formula & symmetry & experiment & theory & K0 [GPa] \\
\hline
GdClF2 & Cmcm, #63 & - & r²SCAN & 74 \\
Ta5Si3N & P63/mcm, #193 & - & r²SCAN & 241 \\
ε-Cu3Sn & Pmmn, #59 & bulk modulus = 113.8 GPa (ultrasonic pulse-echo) & r2SCAN+rVV10 & 132 \\
TbFe4Al8 & I4/mmm, #139 & - & r²SCAN & 119 \\